At the PET-OMAD-S (machine-learned potential) level, Nb3TaP4 (Cm, #8) shows a volume of 15.5 Å³/atom. At the HISS+SOC level, InTa3 (P4/mmm, #123) shows a volume of 18.5 Å³/atom. According to HSE06, Rh2Bi2SeS (P21) has a volume of 20.1 Å³/atom. At the r2SCAN level, Mo2SiGe3 (Cm, #8) shows a volume of 14.6 Å³/atom. At the r2SCAN level, Cu2Ba2O3 (C2/m, #12) shows a volume of 21.1 Å³/atom. At the rMS-RPBEl level, fluorite-type LuH2 (Fm-3m) shows a volume of 10.5 Å³/atom. As measured, it has a volume of 10.62 Å³/atom (diffraction). At the MACE-MPA-0 (machine-learned potential) level, AuCs4Cl3 (Pm-3m, #221) shows a volume of 44.6 Å³/atom. At the PBEsol level, linzhiite (iron disilicide) shows a volume of 12.2 Å³/atom. Experiment gives it a volume of 12.47 Å³/atom (diffraction). According to PBEsol+D4, wurtzite gallium(III) phosphide (P6_3mc, #186) (at 2 GPa) has a volume of 19.3 Å³/atom. Experiment gives GaP (F-43m) at ambient pressure a volume of 20.24 Å³/atom (diffraction). According to PBEsol, AlIn3P2N2 (Cmm2, #35) has a volume of 18.5 Å³/atom. At the HSE06 level, La3N2S (P-3m1, #164) shows a volume of 20.5 Å³/atom. According to PBEsol, Pt2VHf (Imma, #74) has a volume of 16.1 Å³/atom. According to optPBE-vdW, Ga3CuBa (I4mm, #107) has a volume of 22.3 Å³/atom. According to LDA, Zn5S2Se2Te (R3m, #160) (-1.5% biaxial strain in the (10-10) plane) has a volume of 21.2 Å³/atom. According to HSE06, RuMoV2 (Fm-3m, #225) has a volume of 13.5 Å³/atom. According to PET-OMat-S (machine-learned potential), B5AlN4As2 (P3m1, #156) has a volume of 9.3 Å³/atom. According to r2SCAN, HgBeS2 (Cm, #8) (-0.75% biaxial strain in the (001) plane) has a volume of 19.2 Å³/atom. At the r2SCAN-L level, RhRuZrZn (F-43m, #216) shows a volume of 15.6 Å³/atom. At the PBEsol level, ZnCuAgSiTe2Se2 (P1, #1) shows a volume of 24.6 Å³/atom. According to r2SCAN, Cu2ScSi2 (Fmmm, #69) has a volume of 14.5 Å³/atom. According to HISS, AgFeSb (P4/nmm) has a volume of 19.4 Å³/atom. According to r2SCAN, FeB-type hafnium monosilicide has a volume of 16.9 Å³/atom. Measurements on it find a volume of 16.97 Å³/atom (diffraction). According to PBEsol, Pd2ZrHf (Pmmm, #47) has a volume of 17.9 Å³/atom. At the LDA level, Sr2H4SeS3 (Cm, #8) (-1% uniaxial strain along [001]) shows a volume of 20.3 Å³/atom.